PET-MAD-S 1.6 (machine-learned potential) gives PbHgS2 (R-3m) an average volume per atom of 23.8 Å³/atom.

MACE-MPA-0 (machine-learned potential) gives rutile-type MnF₂ an average volume per atom of 13.9 Å³/atom. In the lab, it shows a volume of 13.10 Å³/atom (diffraction).

MACE-MPA-0 (machine-learned potential) predicts that Nb₂O₅ (#139) has an average volume per atom of 19.4 Å³/atom. Experimentally, Nb2O5 (C2/c) has a volume of 11.91 Å³/atom (diffraction).

GGA-PBEsol gives Sn₃SiO₈ (#148) (+1% isotropic strain within the (0001) plane) an average volume per atom of 10.3 Å³/atom.

EAM (force field) predicts that Ta₄Co₇Cu (#12) (+1% isotropic strain within the (100) plane) has an average volume per atom of 13.2 Å³/atom.

LDA predicts that h-BN (#194) (starting from the P63/mmc structure) has an average volume per atom of 8.8 Å³/atom. As measured, it has a volume of 9.04 Å³/atom (diffraction).

GGA-PBE gives SiGe7 (Pmm2) an average volume per atom of 23.5 Å³/atom.

GGA-PBEsol predicts that ThFe₂ (#227) (at a pressure of 6 GPa) has an average volume per atom of 15.1 Å³/atom. Measurements on ThFe2 (I4/mmm) at ambient pressure find a volume of 26.69 Å³/atom (diffraction).